Computed values

HSE06@PBE run on K4Cl3Br (Pmmm), +2.4% biaxial strain in the (010) plane finished: calculated band-gap energy = 5.98 eV
vdW-DF-cx run on hexagonal WReS4 (P-6m2, no. 187) finished: calculated band-gap energy = 0.00 eV
DFT-PBEsol run on tetragonal MnCo7 (P4/mmm, no. 123), +1.5% uniaxial strain along [100] finished: calculated band-gap energy = 0.00 eV
PBE+D3(BJ) run on trigonal VWS4 (P-3m1, no. 164) finished: calculated band-gap energy = 0.00 eV
DFT-PBE run on rhombohedral Pb3W2O9 (R-3c, no. 167), on the lattice of Ba3W2O9 finished: calculated band-gap energy = 2.83 eV
DFT-HSE06 run on trigonal MgSnN2 (P3m1, no. 156), at 20 GPa finished: calculated band-gap energy = 1.34 eV [experimental value: MgSnN2 (alloy, Fm-3m) at ambient pressure: band gap 2.3 eV]
DFT-PBEsol run on tetragonal ordered In0.5Al0.5N (I-42d, no. 122) finished: calculated band-gap energy = 1.26 eV [experimental value: In0.5Al0.5N (alloy, wurtzite, P63mc): optical gap 2.56 eV (film, sputtered on sapphire, degenerate n-type 10^20-10^21 cm-3, Burstein-Moss shifted)]
DFT-PBEsol run on tetragonal Hf2Ta3Nb2C7 (I4mm, no. 107), +2% biaxial strain in the (001) plane, other dimensions held finished: calculated band-gap energy = 0.00 eV
DFT-HSE06 run on monoclinic Na2Cu2MoO6 (C2, no. 5) finished: calculated band-gap energy = 3.05 eV
HSE03 run on tetragonal In2NSb (P-4m2, no. 115) finished: calculated band-gap energy = 0.00 eV
DFT-PBEsol run on ferruccite (NaBF4) (Cmcm, no. 63), +1% biaxial strain in the (001) plane finished: calculated band-gap energy = 7.71 eV
GW (G₀W₀@PBE) run on alpha-quartz BeF2 (P3121), +0.75% biaxial strain in the (0001) plane finished: calculated band-gap energy = 12.94 eV
DFT-PBE run on tetragonal Au4Al5Sn3 (P-42m, no. 111) finished: calculated band-gap energy = 0.00 eV
DFT-r2SCAN run on monoclinic Ti2SiO6 (C2, no. 5), -2% uniaxial strain along [001] finished: calculated band-gap energy = 4.23 eV
DFT-PBEsol run on tetragonal TiNbO4 (I-4m2, no. 119), +1.2% biaxial strain in the (001) plane finished: calculated band-gap energy = 0.00 eV
DFT-PBEsol run on cubic TiW (Pm-3m, no. 221), -1.2% uniaxial strain along [111] finished: calculated band-gap energy = 0.00 eV
DFT-PBEsol run on ZnInAlO4 (Imma), -4.5% uniaxial strain along [010], other dimensions held finished: calculated band-gap energy = 2.39 eV
PBE0@PBE run on tetragonal Pb2HfSnO6 (P4/mmm, no. 123), at 5 GPa finished: calculated band-gap energy = 4.32 eV
DFT-PBE run on cubic AuLi (Pm-3m, no. 221), on the lattice of AuMg finished: calculated band-gap energy = 0.00 eV
BLYP run on monoclinic ordered Mg0.25Zn0.75O (Cc, no. 9) finished: calculated band-gap energy = 1.49 eV [experimental value: Mg0.25Zn0.75O (alloy, wurtzite, P63mc): band gap 3.8 eV (film, 300 K, optical absorption)]
optB88-vdW run on hexagonal CoSe (P63/mmc, no. 194) finished: calculated band-gap energy = 0.00 eV
DFT-PBE run on Mn6RuPtN2 (P4/mmm), +1.5% biaxial strain in the (001) plane, other dimensions held (remark: doubtful) finished: calculated band-gap energy = 0.00 eV
DFT-PBEsol run on HfZrTi2N4 (Cm), +1.5% uniaxial strain along [010] finished: calculated band-gap energy = 0.00 eV
HSE06@PBE run on monoclinic ordered Sn0.25Ge0.25Si0.5O2 (Pm, no. 6), +2% biaxial strain in the (001) plane, other dimensions held finished: calculated band-gap energy = 3.67 eV
revPBE run on cubic ordered BaTi0.5Zr0.5O3 (Fm-3m, no. 225) finished: calculated band-gap energy = 2.23 eV [experimental value: BaTi0.5Zr0.5O3 (alloy, Pm-3m): band gap 3.3 eV (diffuse reflectance)]
DFT-r2SCAN run on monoclinic Hf2Ti4C3N3 (Cm, no. 8) finished: calculated band-gap energy = 0.00 eV
GW (G₀W₀@PBE) run on Ti2SnO6 (C222) finished: calculated band-gap energy = 5.54 eV
DFT (LDA) run on tetragonal Ba2HfO4 (I4/mmm, no. 139) finished: calculated band-gap energy = 3.25 eV
HSE06@PBE run on farringtonite Mg3P2O8 (P21/c) finished: calculated band-gap energy = 6.92 eV
DFT-PBEsol run on orthorhombic Ag2S (Cmcm, no. 63), started as Cmcm finished: calculated band-gap energy = 0.97 eV [experimental value: Ag2S (P21/c): band gap 1.1 eV]
DFT-PBE run on L12 Pt3Sn (Pm-3m, no. 221), -2.25% biaxial strain in the (110) plane, other dimensions held finished: calculated band-gap energy = 0.00 eV
rev-vdW-DF2 run on MgCd2Sn3O6 (P4mm) finished: calculated band-gap energy = 0.00 eV